Calculated properties

cubic AlPt3
functional: WC
computed band gap: 0.00 eV

ordered IrSn0.5Ge0.5 [#187], (3,3) superlattice
functional: GGA-PBEsol
computed band gap: 0.00 eV

MoPd2 [#139]
functional: HSE06
computed band gap: 0.00 eV

F8K2LaLu [#123], (1,1) superlattice
functional: HSE06
computed band gap: 8.58 eV

Pb2SeS [R-3m], 1 + 1 superlattice
functional: optB86b-vdW
computed band gap: 0.34 eV
experiment: PbS0.5Se0.5 (alloy, Fm-3m): band gap = 0.33 eV (300 K)

LaN2Y [#123], (1,1) superlattice
functional: r²SCAN
computed band gap: 0.00 eV

AgPd2Zn [#123]
functional: GGA-PBEsol
computed band gap: 0.00 eV

MoPt3 [#221]
functional: PBEsol+SOC
computed band gap: 0.00 eV

ordered Ba0.5Sr0.5S3 [#7], (2,2) superlattice
functional: HSEsol
remark: doubtful: the cells may differ in a second way, such as a distortion that only some of them made, so their differences needn't come from the stated change
computed band gap: 2.18 eV

atokite (Pd3Sn)
functional: HSE06
computed band gap: 0.00 eV

As2BiLa2Pd2Rh2Sb [#99], (1,1) superlattice
functional: MS2
computed band gap: 0.00 eV

AuCu2Fe2NiPt2 [#115], (1,1) superlattice
functional: LDA
computed band gap: 0.00 eV

Al2GaHfTiW [#10], (2,2) superlattice
functional: rSCAN
computed band gap: 0.00 eV

ordered GeHf0.5Zr0.5O3 [#6], (1,1) superlattice
functional: HSE06
computed band gap: 4.68 eV

AuCu2GaS2Se2 [#42], (1,1) superlattice
functional: HSE06
computed band gap: 0.00 eV

alpha-AgGaO2 [R-3m]
functional: HSE06
computed band gap: 2.03 eV
experiment: band gap = 2.5 eV (3-layer polytype, powder, diffuse reflectance)

GdIr4LuTi4 [#123], (1,1) superlattice
functional: r²SCAN
computed band gap: 0.00 eV

AsMo [#109]
functional: vdW-DF3-opt1
computed band gap: 0.00 eV

ordered Ta0.5Nb0.5As0.5P0.5 [#8], (1,1) superlattice
functional: HSE06
computed band gap: 0.00 eV

CoIrSc2 [#225]
functional: GGA-PBEsol
computed band gap: 0.00 eV

D03 TaW3
functional: HSE06
computed band gap: 0.00 eV

ordered TiFe2Al0.5Ga0.5 [#123], (1,1) superlattice
functional: r2SCAN-L
computed band gap: 0.00 eV

PtTi3 [#221]
functional: r²SCAN
computed band gap: 0.00 eV
experiment: PtTi3 (A15): band gap = 0 eV (a metal, no gap)

ordered SrYAgSe0.5S0.5Te2 [#38]
functional: LAK
computed band gap: 1.35 eV